PBEsol+DMFT predicts that MoCo$_{3}$ (space group I4/mmm) has a long-time d-shell moment in the paramagnet (maximum over sites) of 0.509 μ_B and a highest instantaneous on-site magnetic moment of the d electrons of 1.765 μ_B. HSE06 gives Si-site Se ($\mathrm{Se_{Si}}$) (6-fold site) in BaSi$_{4}$O$_{9}$ (space group P$\bar{6}$c2) (1 out of 8) (remark: doubtful: it includes the strain energy of another functional's geometry) a substitution energy of 8.58 eV. evGW0@r2SCAN gives rhombohedral perovskite BiAlO$_{3}$ a calculated max. energy gap near E$_{F}$ of 4.009 eV and a calculated E$_{LUMO}$ − E$_{HOMO}$ of 4.009 eV. r2SCAN+D3(BJ) predicts that a neutral vacant Sc site ($\mathrm{Va_{Sc}}$) (site 2 of 2) in MgSc$_{3}$Pd$_{12}$ (space group P4/mmm) (32-atom simulation cell, with respect to the elemental phases) has a formation enthalpy of 5.23 eV. vdW-DF-cx predicts that the neutral La self-interstitial ($\mathrm{La_{i}}$) in LaCuAuGe$_{2}$ (space group I$\bar{4}$m2) (25-atom simulation cell, with respect to the elemental phases) (remark: doubtful: it includes the strain energy of another functional's geometry) has a formation enthalpy of 3.55 eV. PBEsol predicts that a neutral vacant Sb site ($\mathrm{Va_{Sb}}$) (site 2 of 2) in Al$_{4}$PAsSb$_{2}$ (space group I$\bar{4}$) (40-atom simulation cell, with respect to the elemental phases) has a formation enthalpy of 3.58 eV. r2SCAN predicts that the neutral H interstitial ($\mathrm{H_{i}}$) in Sn$_{4}$Ge$_{2}$S$_{3}$Te$_{3}$ (space group Pm) (24-atom simulation cell, with respect to the elemental phases) has a formation enthalpy of 1.41 eV. PBEsol predicts that the (010) face of Y$_{2}$FeNiGe$_{4}$ (space group Amm2) (slab thickness = 4.1 Å) (remark: doubtful: the cells may differ in a second way, such as a distortion that only some of them made, so their differences needn't come from the stated change) has a WF of 3.75 eV. LDA predicts that In-site Mg ($\mathrm{Mg_{In}}$) in Bi2Te3-type indium sesquitelluride (space group R$\bar{3}$m) (1 out of 14) (remark: doubtful: it includes the strain energy of another functional's geometry) has a substitution energy of -0.57 eV. PBEsol predicts that S-site Sb ($\mathrm{Sb_{S}}$) in Rb$_{2}$TaSCl$_{5}$ (space group I4mm) (1 out of 4) has a substitution energy of 3.71 eV. PBEsol predicts that Y2ScGaN4 (space group C2/m) has a bulk modulus B$_{0}$ of 180 GPa. SOGGA predicts that the neutral C interstitial ($\mathrm{C_{i}}$) in La$_{3}$YGa$_{4}$ (space group P4/mmm) (32-atom simulation cell, with respect to the elemental phases) (remark: doubtful: it includes the strain energy of another functional's geometry) has a formation enthalpy of 0.31 eV. PBEsol gives a neutral vacant K site ($\mathrm{Va_{K}}$) in KBa$_{2}$BiO (space group P4/mmm) (40-atom simulation cell, with respect to the elemental phases) a formation enthalpy of 1.39 eV. PBEsol predicts that the neutral H interstitial ($\mathrm{H_{i}}$) in Mn$_{2}$FePdNi$_{8}$ (space group Amm2) (24-atom simulation cell, with respect to the elemental phases) has a formation enthalpy of -0.07 eV. HSE06 predicts that a neutral Ga vacancy (site 1 of 2) in Ga3AlSb4 (space group C2221) (32-atom cell) has a calculated max. energy gap near E$_{F}$ of 0.641 eV and a calculated E$_{LUMO}$ − E$_{HOMO}$ of 0.000 eV. r2SCAN gives Li$_{4}$Ge$_{2}$S$_{5}$O (space group Cm) a calculated E$_{g}$ of 0.95 eV. r2SCAN predicts that the (100) surface of IrCu (space group C2/m) (4.3 Å film) has an average DOS within approximately ±0.2 eV of the Fermi level of 1.502 states/eV per atom. HSE06 predicts that FeGe$_{2}$ (iron digermanide) (space group I4/mcm) has an average DOS within approximately ±0.4 eV of the Fermi level of 0.216 states/eV per atom, a spin polarization near the Fermi level of 25.53 % and a maximum local spin moment of 2.418 μ_B. Experiment gives it an ordered moment of 1.2 μB (for Fe). BEEF-vdW gives the (110) surface of Hf4NiGe4 (space group C2/m) (13.8 Å film) an average DOS within approximately ±0.2 eV of the Fermi level of 0.617 states/eV per atom. HISS gives a slab model of the (100) surface of MgRuGa (slab thickness of about 10 Å, indexed in the ordered cell, Ga atoms nearest the surface replaced with In) a calculated E$_{g}$ of 0.00 eV. r2SCAN gives Ca4Ir (space group I41/amd) a lattice constant a of 9.045 Å, a c lattice constant of 8.210 Å, a theoretical density of 3.486 g/cm^3, a mean nearest-neighbour distance of 2.796 Å and a smallest interatomic separation of 2.796 Å. HISS+SOC predicts that a slab model of the (100) surface of SrIn$_{2}$Bi (film thickness ~10 Å, plane indexed on the ordered lattice) (remark: doubtful) has a WF of 3.45 eV. r2SCAN+D3(BJ)-ATM gives TiCu$_{2}$Ga (space group Fm$\bar{3}$m) an average DOS within approximately ±0.2 eV of the Fermi level of 0.383 states/eV per atom and an average band velocity magnitude at E$_{F}$ of 5.453 10⁵ m/s. r2SCAN predicts that the (100) face of BaCaGe (space group Pnma) (slab thickness = 8.5 Å) has a γ$_{surf}$ of 0.90 J m⁻².